zinc-blende GaAs; DFT (PBE) (remark: without LO-TO splitting); highest-frequency Γ mode without LO–TO splitting: 257 cm-1; vs experiment: highest zone-centre phonon 267.5 cm⁻¹ (zone-centre TO phonon)